r2SCAN+D3(BJ) predicts that monoclinic C7H8N4Te (P21, No. 4) (remark: doubtful) has an electron band mass of 4.48 m_e. DFT (PBEsol) gives a two-dimensional (2D) nanosheet of Ta3TeSeS4 (remark: doubtful) a work function φ of 4.7 eV. DFT (PBEsol) predicts that a two-dimensional (2D) nanosheet of Ge2Bi2Se5 (biaxially strained in plane by -0.5%) (remark: doubtful) has a harmonic average of the effective mass of holes over crystal directions of 0.726 m_e. DFT (PBEsol) predicts that hexagonal tantalum molybdenum nitride TaMoN2 (P-6m2, No. 187) (remark: without LO-TO splitting) has a highest optical phonon frequency at Γ of 588 1/cm. hybrid DFT (HSE06) gives orthorhombic tin platinum oxide SnPtO4 (Cmmm, No. 65) (-0.75% equibiaxial strain in (100)) an atomic volume of 11 Å^3/atom. DFT (r2SCAN) predicts that trigonal ordered Hg0.375Mg0.625S0.875Se0.125 (P3m1, No. 156) has a lattice parameter a of 4.112 angstrom, a cell parameter along the c axis of 26.58 angstrom, a density ρ of 4.382 g/cm³, an average nearest-neighbor distance of 2.480 angstrom, a shortest Se–neighbor distance in the first coordination shell of 2.526 angstrom and a distance from selenium to the furthest atom in its first coordination sphere of 2.667 angstrom. r2SCAN+rVV10 gives tetragonal Pt4CoAl5 intermetallic (P4/mmm, No. 123) a net spin moment of 0.1 Bohr magnetons per atom. MACE-MPA-0 (machine-learned potential) predicts that L12 HfPt3 (Pm-3m, No. 221) has an atomic volume of 16 Å^3/atom. Experimentally, HfPt3 (P63/mmc) has a volume of 15.83 Å³/atom (diffraction). MS1 gives cubic lead niobium fluoride PbNbF6 (Fm-3m, No. 225) (remark: doubtful: the average over energy may be far from the value at the Fermi level itself, and can even change the other way) a DOS within ~0.2 eV of E_F of 1.887 states/eV per atom. MACE-MPA-0 (machine-learned potential) gives tetragonal platinum nickel silicide PtNi2Si (I-4m2, No. 119) a compression modulus of 230 GPa. DFT (r2SCAN) gives orthorhombic beryllium cadmium zinc selenide BeCdZnSe3 (Imm2, No. 44) ([010] axis strained uniaxially by -1.2%) a theoretical band-gap energy of 1.9 eV. PET-MAD-S 1.6 (machine-learned potential) gives tetragonal AgLi2AsTe4 (I-42m, No. 121) a compression modulus of 28 GPa. DFT (r2SCAN) gives cubic gold tin antimonide AuSnSb (P213, No. 198) an atomic volume of 25 Å^3/atom. MACE-MPA-0+D3(BJ) (machine-learned potential) predicts that tetragonal ordered AlAs0.75Sb0.25 (I-42m, No. 121) has a compression modulus of 80 GPa. r2SCAN+rVV10 gives rhombohedral hafnium niobium molybdenum sulfide HfNbMoS6 (R3, No. 146) (remark: not the ground state; doubtful; without LO-TO splitting) a highest optical phonon frequency at Γ of 350 1/cm. hybrid DFT (HSE06) gives orthorhombic lutetium zinc germanide Lu2ZnGe2 (Immm, No. 71) an elastic Debye temperature θ_D of 285.0 K. rVV10 predicts that monoclinic tin tungsten selenide SnWSe4 (C2/m, No. 12) has an enthalpy of formation of -0.2 eV atom⁻¹. DFT (r2SCAN) gives AgCdSbS4 (I-4) (on the lattice of AgCdPS4) a compression modulus of 36 GPa. hybrid DFT (HSE06) predicts that monoclinic ordered MgHf0.5Zr0.5N2 (P2/m, No. 10) (-2% equibiaxial strain in (001)) has an electron band mass of 0.34 m_e. DFT (r2SCAN) gives CuAgCrO4 (I-4) an atomic volume of 15 Å^3/atom. PET-OMat-S (machine-learned potential) predicts that monoclinic Zr2PtNi intermetallic (P21/m, No. 11) has a compression modulus of 148 GPa. DFT (LDA) predicts that orthorhombic ordered In0.5Al0.5P0.5As0.5 (Pmm2, No. 25) has a theoretical smallest direct gap of 0.873 eV. DFT (r2SCAN) predicts that cubic ScMnIr4 intermetallic (F-43m, No. 216) (at the lattice parameters of ScMnNi4) has an average nearest-neighbor distance of 2.516 angstrom and an average distance from the Ir site to its 6 nearest neighbors of 2.381 angstrom. PBEsol+SOC gives orthorhombic cerium manganese copper silicide Ce2MnCuSi4 (Amm2, No. 38) a net spin moment of 0.1 Bohr magnetons per atom. PBEsol+SOC predicts that tetragonal Mn2GeSe4 (I-42m, No. 121) has a theoretical smallest direct gap of 1.142 eV. hybrid DFT (HSE06) gives tetragonal Ti2Ag3 intermetallic (I4/mmm, No. 139) a theoretical band-gap energy of 0.0 eV. DFT (PBEsol) gives C2N2Te (Cmce) a theoretical band-gap energy of 3.1 eV. MACE-MPA-0 (machine-learned potential) gives tetragonal gold nickel arsenide Au5NiAs (P4/mmm, No. 123) a Hill-averaged shear modulus G_H of 21.25 GPa, an E_Hill of 59.47 GPa, a C11 of 123.3 GPa, a C12 of 87.89 GPa, a C13 of 87.34 GPa and a C33 of 117.9 GPa. DFT (PBEsol) predicts that tetragonal TaV5Rh2 intermetallic (P-4m2, No. 115) (-1% equibiaxial strain in (001)) has an atomic volume of 14 Å^3/atom. MS2 predicts that monoclinic ordered Sr0.5Ca0.5Mg2O3 (C2/m, No. 12) (+1.5% biaxial strain in (001), no Poisson relaxation) has a theoretical band-gap energy of 3.5 eV. MS0 gives tetragonal BaCdAsF (P4/nmm, No. 129) an enthalpy of formation of -2.0 eV atom⁻¹. TM gives cubic Cs3SF (Pm-3m, No. 221) a theoretical band-gap energy of 2.3 eV.